DFT results

## BiP3S6 (space group P21/m)
r2SCAN+D3(BJ) results
electron effective mass m*: 0.38 m₀

## ordered Ba0.125Sr0.875Si2 (space group Pm)
HSE06 results
calculated band gap E_g: 0.9 eV

## B2InSZr4 (space group P-6m2)
SevenNet-0 (machine-learned potential) results
remark: without LO-TO splitting
highest-frequency Γ mode without LO–TO splitting: 438 cm^-1

## CuInPtSc (space group F-43m), same cell size and shape as ScPtPdIn
PBEsol results
ρ(300 K): 38 μΩ cm

## sodium yttrium sulfide (space group R-3m)
PBEsol results
cell volume per atom: 22 Å^3/atom
experimental value: volume 22.49 Å³/atom (302 K, diffraction)

## AuC4N4Na3 (space group R3c)
r2SCAN0 results
calculated E_g (direct): 6.677 eV

## Ba2SrCa (space group P4mm)
optB88-vdW results
lowest zone-center optical phonon frequency (negative if imaginary): 58.56 cm^-1

## Gd3YO4F4 (space group Cm)
HSE06 results
net spin moment: 1.8 μB/atom

## STeW (space group P-3m1)
HSE06+D3(BJ) results
calculated E_g (direct): 1.945 eV

## In2N4ScY (space group R-3m), uniaxial [0001] strain of +1.6%, laterally clamped
PBEsol results
average nearest-neighbour interatomic distance: 2.327 angstrom
smallest first-neighbour distance of scandium: 2.280 angstrom
maximum first-shell Sc–neighbour separation r_max: 2.280 angstrom

## AgSTl (space group Pnma)
PBEsol results
lowest zone-center optical phonon frequency (negative if imaginary): 25.29 cm^-1

## A15 PdTi3
PET-OMat-S (machine-learned potential) results
maximum phonon frequency at Γ (simulation cell): 301.5 cm^-1